Calculated properties

compound & symmetry & system & method & remark & result & lab value \\
\hline
AlBN2 & P3m1 & +4.5% biaxial (0001) strain at constant perpendicular cell length & DFT (PBE) & - & energy relative to the unstrained structure 52.00 meV/atom; average in-plane stress (tensile positive) 20.80 GPa & - \\
SmY intermetallic & P63/mmc & - & PW91 & not the ground state & density of states within about 0.2 eV of the Fermi energy 3.921 states/eV per atom; mean carrier speed at the Fermi energy 0.769 10⁵ m/s; spin polarization around the Fermi energy 62.00 %; maximum local spin moment 5.820 Bohr magnetons & - \\
TlCuO & P4322 & - & DFT (PBEsol) & - & heat of formation -0.44 eV per atom & - \\
Cr2Te3 (chromium telluride) & R-3 & +3.6% uniaxial strain parallel to [0001] & r2SCAN+rVV10 & doubtful & density of states within about 0.2 eV of the Fermi energy 0.197 states/eV per atom; spin polarization around the Fermi energy 52.46 % & - \\
Na2Cu2WO6 (sodium copper tungsten oxide) & C2/m & - & PET-OMat-S (machine-learned potential) & - & minimum optical phonon frequency ω_min at the Γ point (imaginary modes negative) 97.24 1/cm & - \\
TiSiO4 & C2 & - & revPBE & - & theoretical VBM–CBM gap 3.63 eV & - \\
NiW intermetallic & P4/mmm & - & DFT (PBEsol) & - & B_0 285 GPa & - \\
cassiterite (SnO2) & - & - & HSEsol & - & theoretical VBM–CBM gap 2.91 eV & band gap 3.6 eV (rutile, direct, low temperature) \\
Pb2SSe & - & sheet, +2% uniaxial strain in its plane, at right angles to a shortest lattice vector, other dimensions held & DFT (PBEsol) & doubtful & CBM depth below vacuum 3.18 eV & - \\
hcp Ti & - & at p = 16 GPa & DFT (PBEsol) & - & ab-plane ρ × λ 11.60 10⁻¹⁶ Ω m²; ρλ along the c-axis 8.330 10⁻¹⁶ Ω m² & - \\
rock-salt HgTe & Fm-3m & - & r2SCAN meta-GGA & - & atomic volume 28.3 A^3/atom & HgTe (F-43m): volume 34.01 Å³/atom (diffraction) \\
BaTaO3 (barium tantalum oxide) & Pm-3m & -2% biaxial strain parallel to (001) & DFT (PBEsol) & - & density 9.199 g/cm3; average nearest-neighbor distance 2.179 Å; smallest first-neighbour distance of tantalum 2.001 Å; maximum first-shell bond length around tantalum 2.065 Å; out-of-plane strain normal to (001) 1.157 % & - \\